formula & symmetry & system & lab value & theory & remark & formation energy [eV per atom] \\
\hline
CuNi$_{3}$ & Imm2 & - & - & MACE-MPA-0 (machine-learned potential) & - & 0.04 \\
InCuY$_{2}$C & P4/mmm & - & - & HSE & doubtful: it includes the strain energy of another functional's geometry & -0.27 \\
magnesium selenide & P4$_{2}$/mnm & - & MgSe (Fm-3m): formation enthalpy = -293 kJ/mol (powder, tabulated experimental enthalpy) & r²SCAN & - & -1.45 \\
Ba2MoWO8 & I-4 & 1 + 1 superlattice & - & r²SCAN & - & -2.84 \\
SrY2S4 & P2/m & - & - & r²SCAN & - & -2.43 \\
cubic Li2YAg & F-43m & - & - & HSE & - & -0.04 \\
BaSrSe4Te2 & P21, no. 4 & 2 + 2 superlattice & - & MACE-MPA-0 (machine-learned potential) & - & -1.00 \\
Zn2Cd2SSeTe2 & C2 & 1 + 1 superlattice & - & PET-MAD-S 1.6+D3(BJ) (machine-learned potential) & - & -0.68 \\
NbTaBa$_{2}$O$_{6}$ & P4/mmm & 1/1 superlattice & - & DFT-LDA & doubtful: it includes the strain energy of another functional's geometry & -3.27 \\
GaAlPdLa & Amm2 & 1/1 superlattice & - & r²SCAN & - & -0.82 \\
AuPdPtTi & I$\bar{4}$m2 & - & - & GGA-PBEsol & - & -0.67 \\
K$_{6}$OSe$_{2}$ & P$\bar{3}$m1 & - & - & HSE & doubtful: it includes the strain energy of another functional's geometry & -1.11 \\